We ran PET-MAD-S 1.6 (machine-learned potential) on BaCdIn3 (I-4m2, no. 119) (+2% uniaxial strain along [100], other dimensions held) and found that its lowest zone-centre optic mode frequency (negative when imaginary) is 27.59 cm^-1. We ran optB88-vdW on Ga2MgO6Zn2 (R3m, no. 160) and found that its ΔH_f is -2.2 eV per atom. When NbZnIn2 (P4/mmm) is calculated with MACE-MPA-0 (machine-learned potential), the elastic tensor component C44 is 71.49 GPa, the Poisson's ratio (Hill) is 0.301, the speed of sound (longitudinal, polycrystalline) is 4.376 km/s, the isotropic aggregate V_S is 2.336 km/s and the Debye characteristic temperature from elastic data is 292.3 K. When NaLuS2 (R-3m) (-1.5% biaxial strain in the (0001) plane) is calculated with AM05, the strain-induced change in total energy is 3.985 meV atom⁻¹ and the half-trace of the in-plane stress tensor (compression negative) is -1.972 GPa. We ran AM05 on Au (Fm-3m) (+3% uniaxial strain along [110], other dimensions held) and found that its electronic DOS in a window of about ±0.2 eV centered on the Fermi energy is 0.288 states/eV per atom, its mean Fermi velocity ⟨v_F⟩ is 13.30 10⁵ m/s, its direction-averaged Drude plasma frequency is 8.837 eV, its (ρλ)_avg over directions is 8.505 10⁻¹⁶ Ω m² and its uniaxial stress (tension positive) is 5.700 GPa. In the lab, unstrained Au (Fm-3m) shows a plasma energy of 9.03 eV (Drude fit by eye to infrared optical constants). We ran DFT-r2SCAN on GeSi3 (C2/m, no. 12) and found that its average distance from the Ge site to its 4 nearest neighbors is 2.404 Å. When Cu2NiRh (Pmm2, no. 25) is calculated with r2SCAN-L, the electronic DOS in a window of about ±0.4 eV centered on the Fermi energy is 0.970 states/eV per atom, the spin polarization near the Fermi level is -27.69 % and the largest on-site spin moment is 0.610 μ_B. We ran DFT-PBEsol on Au4GeSc4Sn3 (P-43m, no. 215) and found that its bulk modulus B_0 is 103 GPa. When Sr2LaFeO6 (Fm-3m) (on the lattice of Ba2LaFeO6) is calculated with DFT-HSE06, the net magnetization is 0.3 μB per atom. When CuMg5 (P-62m, no. 189) is calculated with vdW-DF3-opt1, the electronic DOS in a window of about ±0.2 eV centered on the Fermi energy is 0.283 states/eV per atom. When antifluorite potassium monoxide (Fm-3m, no. 225) is calculated with DFT-HSE06, the calculated energy gap is 3.1 eV. We ran PET-MAD-S 1.6 (machine-learned potential) on KNbO3 (P4mm) (-3% uniaxial strain along [001]) and found that its lowest zone-centre optic mode frequency (negative when imaginary) is -175.6 cm^-1. When scheelite-type scandium vanadate (I41/a, no. 88) (-0.75% biaxial strain in the (001) plane) is calculated with WC, the strain-induced change in total energy is 1.316 meV atom⁻¹ and the half-trace of the in-plane stress tensor (compression negative) is -2.764 GPa. When Cd5Hg3S8 (P3m1) (-3% biaxial strain in the (0001) plane, other dimensions held) is calculated with DFT-r2SCAN, the calculated energy gap is 0.7 eV. We ran DFT-PBEsol on Pb2GeSn (P-4m2) and found that its mean atomic volume is 35 Å^3/atom. When 1T-VS2 (P-3m1) (+2.4% uniaxial strain along [11-20], other dimensions held) is calculated with r2SCAN+D3(BJ) (remark: without LO-TO splitting), the highest Γ-point phonon frequency is 384 cm^-1. In the lab, unstrained VS2 (P-3m1) shows a highest zone-centre phonon of 390 cm⁻¹ (powder, 5 K, far-infrared absorption in a CsI pellet). When zinc metastannate (R32, no. 155) is calculated with PET-OMAD-S (machine-learned potential), the lowest zone-centre optic mode frequency (negative when imaginary) is 94.57 cm^-1, the direction-averaged lattice contribution to the thermal conductivity at 300 K is 5.471 W/(m K), the 300 K lattice thermal conductivity (LTC) transverse to the c axis is 5.165 W/(m K), the c-axis κ_lat at 300 K is 6.084 W/(m K) and the mean κ_lat of the monoisotopic crystal at T = 300 K is 5.530 W/(m K). We ran SevenNet-l3i5+D3(BJ) (machine-learned potential) on Cd2HfO4 (C2/m) and found that its lowest zone-centre optic mode frequency (negative when imaginary) is 56.41 cm^-1. When Hg3La2Si2Zn3 (C2, no. 5) is calculated with DFT-HSE06, the ΔH_f is -0.4 eV per atom. We ran PET-MAD-S 1.6 (machine-learned potential) on scheelite-type lutetium orthovanadate (I41/a, no. 88) (-1% biaxial strain in the (110) plane) and found that its strain-induced change in total energy is 1.584 meV atom⁻¹ and its half-trace of the in-plane stress tensor (compression negative) is -2.261 GPa. When Hg3Mg2S4Se (R3m, no. 160) is calculated with DFT-HSE06 (remark: without LO-TO splitting), the highest Γ-point phonon frequency is 364 cm^-1. When CuRh (P4/nmm, no. 129) is calculated with DFT-HSE06, the calculated energy gap is 0.0 eV. We ran SevenNet-l3i5 (machine-learned potential) on CaAl2Te4 (P4/nbm) and found that its bulk modulus B_0 is 26 GPa. We ran optB86b-vdW on TiNi2 (Fd-3m) and found that its calculated energy gap is 0.0 eV.